Simulation summary

Formula	Space group	System	lab value	Functional	Remark	Result
hexagonal Ni3Sb	P63/mmc	15 GPa	-	DFT-r2SCAN	-	cell parameter a 5.114 Å; unit-cell edge length c 4.145 Å; ρ 10.54 g/cc; average nearest-neighbor distance ⟨dNN⟩ 2.508 Å; minimum distance from Sb to its nearest neighbors 2.557 Å; first-shell Sb bond distance (max.) 2.566 Å
Y2TiMoCSi2	Cm	-	-	DFT (LDA)	doubtful: it includes the strain energy of another functional's geometry	enthalpy of formation -0.7 eV/atom
monoclinic PdPtTi2	Pm	-	-	EAM (force field)	doubtful; without LO-TO splitting	maximum zone-center phonon frequency (no LO-TO splitting) 260 cm^-1
trigonal Cu2TiN2	P-3m1	-	-	DFT-PBEsol	-	mean atomic volume 10 Å³ per atom
MAX-phase Mo2GaC	-	-	-	RPA@r²SCAN	-	enthalpy of formation -0.2 eV/atom
monoclinic Cd5BeS3Te3	Cm	biaxial ε∥ = -2.4%, (001) plane	-	DFT-r2SCAN	-	cell parameter a 15.70 Å; b lattice parameter 4.198 Å; unit-cell edge length c 10.21 Å; ρ 5.355 g/cc; average nearest-neighbor distance ⟨dNN⟩ 2.480 Å; minimum distance from S to its nearest neighbors 2.110 Å
tetragonal Pd2CuIn	P4/mmm	-	-	DFT-PBEsol	-	mean atomic volume 15 Å³ per atom
trigonal W3CrMn8	P3m1	-	-	WC	-	DOS near EF (about ±0.4 eV) 1.310 states/eV per atom
cubic AgCr4MnSe8	F-43m	biaxial ε∥ = -2.4%, (001) plane	-	PBEsol+DMFT	-	long-time d-shell moment in the paramagnet (maximum over sites) 4.218 Bohr magnetons; largest instantaneous d-shell magnetic moment 4.297 Bohr magnetons
SiH4	I-43m	-	-	HSE06+D3	-	theoretical band gap 8.3 eV
hexagonal VCu3	P63/mmc	-	-	DFT-PBEsol	not the ground state	lowest zone-center optical phonon frequency (negative if imaginary) 97.88 cm^-1
Al3Cu4	I4/mmm	-	-	DFT (LDA)	-	mean atomic volume 12 Å³ per atom
Pt	Fm-3m	-	volume 15.08 Å³/atom (diffraction)	DFT-r2SCAN	-	mean atomic volume 15 Å³ per atom
Al7GaP2As6	Pmm2	-	-	DFT-r2SCAN	doubtful	directional harmonic mean hole mass ⟨1/mh*⟩⁻¹ 0.292 m₀
CsMnVF6	P-31m	-	-	DFT-PBEsol	-	DOS near EF (about ±0.4 eV) 0.501 states/eV per atom; degree of spin polarisation around EF 100 %; largest atomic spin magnetic moment 4.228 Bohr magnetons; ΔE vs. P312 order 39.49 meV atom⁻¹
triclinic Mg2SiGeP2As2	P1	P1 ordered phase, 58% dissimilar pairs	-	DFT-HSE06	-	theoretical band gap 2.0 eV